1. monoclinic LuAg₂NiO₄ in #12: SevenNet-0 (machine-learned potential) G_VRH 23.44 GPa, E_Hill 65.32 GPa, ν (Hill average) 0.393, isotropic aggregate VP 4.193 km/s, vt (polycrystal) 1.758 km/s, θD^el 245.3 K
2. rhombohedral YCrO₃ in #167: LDA (remark: not the ground state) calculated density 6.028 g cm⁻³, average nearest-neighbor distance 1.986 Å, unit-cell parameter a 5.385 Å, unit-cell parameter c 12.44 Å, mean Cr-site bond distance (CN = 6) 1.934 Å [measured: YCrO3 (Pnma): density 5780 kg/m³]
3. cubic perovskite PbTiO₃: PBE0 theoretical energy gap 3.41 eV
4. cinnabar-type HgSe in #154: PBE+D3(BJ) calculated density 8.986 g cm⁻³, average nearest-neighbor distance 2.554 Å, unit-cell parameter a 4.280 Å, unit-cell parameter c 9.769 Å, shortest Hg nearest-neighbor distance 2.554 Å [measured: HgSe (cubic, F-43m): density 8.21 g/cm³ (298 K)]
5. cubic Laves phase LuAl2 in Fd-3m: r2SCAN ΔHf -0.55 eV atom⁻¹
6. orthorhombic Ti₃Nb in #44, -1% biaxial strain in the (100) plane: PBE volume 17.3 Å³/atom
7. H2CoO2 in P-3m1, -0.5% biaxial strain in the (0001) plane: rev-vdW-DF2 spin polarization near EF -99.88 %, largest local magnetic moment (spin contribution) 2.610 Bohr magnetons, energy relative to the unstrained structure 0.110 meV per atom, average in-plane normal stress (+ tensile, − compressive) -0.818 GPa
8. cubic YOs₄Sb₁₂ in #204: WC theoretical energy gap 0.00 eV
9. trigonal Ge₂SbAuO₅ in #156: rev-vdW-DF2 DOS near EF (about ±0.2 eV) 0.347 states/eV per atom
10. trigonal Cs₂PdC₂ in #164, at 0.5 GPa: PBE lowest zone-centre optic mode frequency (negative when imaginary) 26.57 cm⁻¹
11. zinc-blende GaN in F-43m, +1.2% biaxial strain in the (110) plane: PBE lowest zone-centre optic mode frequency (negative when imaginary) 499.6 cm⁻¹
12. cubic SnSi₇ in #215: GFN1-xTB (tight binding) Vickers hardness (empirical model) 5.946 GPa, isotropic aggregate VP 6.950 km/s, vt (polycrystal) 3.717 km/s, θD^el 434.9 K
13. CdCl2-type MgCl₂: PBE+D3(BJ) static dielectric constant 5.4
14. cubic Mo₄InSe₈ in #216: MACE-MPA-0 (machine-learned potential) volume 21.8 Å³/atom
15. tetragonal RuNiGaAl in #99, -1% biaxial strain in the (001) plane: PBEsol DOS near EF (about ±0.2 eV) 0.352 states/eV per atom, average electron speed at the Fermi level 5.282 10⁵ m/s, energy relative to the unstrained structure 2.549 meV per atom, average in-plane normal stress (+ tensile, − compressive) -3.177 GPa
16. SiGe5N8 in Pm, +1.5% uniaxial strain along [001], other dimensions held: PBEsol (remark: doubtful) harmonic average of the effective mass of holes over crystal directions 4.416 m_e
17. rhombohedral InAl₄AsSb₄ in #160, on the lattice of InGa4AsSb4: PBE average nearest-neighbor distance 2.655 Å, mean Al-site bond distance (CN = 4) 2.669 Å
18. hexagonal NbMo₂ReS₈ in #187, +1.6% biaxial strain in the (0001) plane: PBEsol DOS near EF (about ±0.4 eV) 0.382 states/eV per atom, spin polarization near EF 7.35 %, largest local magnetic moment (spin contribution) 0.354 Bohr magnetons
19. LiFeF4 in Cmmm: WC (remark: not the ground state) volume 11.1 Å³/atom
20. orthorhombic Pb₂SbNbO₆ in #25: PBE (remark: doubtful: it includes the strain energy of another functional's geometry) ΔHf -1.58 eV atom⁻¹
21. hexagonal Mn₃Sn in #194, +1.6% biaxial strain in the (0001) plane: PBE net spin moment 1.26 μ_B/atom
22. monoclinic VRu₂NbO₈ in #6, on the lattice of VTa2NbO8: r2SCAN (remark: doubtful: the average over energy may be far from the value at the Fermi level itself, and can even change the other way) DOS near EF (about ±0.4 eV) 0.376 states/eV per atom
23. tetragonal MoGeSi in #107: PBEsol bulk modulus B0 198 GPa
24. orthorhombic KO₃Cl in #62, +2.25% shear strain between [001] and [100]: PBE (remark: doubtful) harmonic average of the effective mass of holes over crystal directions 7.458 m_e
25. tetragonal Na₄VO₄ in #82: PBE DOS near EF (about ±0.2 eV) 0.204 states/eV per atom
26. orthorhombic VTa₂NbC₄ in #25, -2.25% uniaxial strain along [100]: r2SCAN unit-cell parameter a 3.055 Å, b lattice parameter 4.417 Å, unit-cell parameter c 6.281 Å, calculated density 10.85 g cm⁻³, average nearest-neighbor distance 2.168 Å, d_min(C–first shell) 2.146 Å
27. fluorite-type MgF₂: HSE03 theoretical smallest direct gap 8.992 eV [measured: MgF2 (P42/mnm): band gap 12.4 eV (reflectance)]
28. rhombohedral AuCrO₂ in #166: PBEsol (remark: not the ground state) lowest zone-centre optic mode frequency (negative when imaginary) 112.8 cm⁻¹
29. cubic BaCd₃O₄ in #221: PBEsol DOS near EF (about ±0.2 eV) 0.149 states/eV per atom
30. TaSnS4, sheet, +2.4% biaxial strain in its plane: MACE-MPA-0 (machine-learned potential) energy relative to the unstrained structure 10.80 meV per atom, average in-plane stress σ2D (+ tensile, − compressive) 1.769 N/m
31. trigonal CdSiSbCl in #156: LDA DOS near EF (about ±0.2 eV) 0.520 states/eV per atom
32. Pb2ZrSnO6 in I4mm, +0.5% biaxial strain in the (001) plane: MACE-MPA-0 (machine-learned potential) volume 14.8 Å³/atom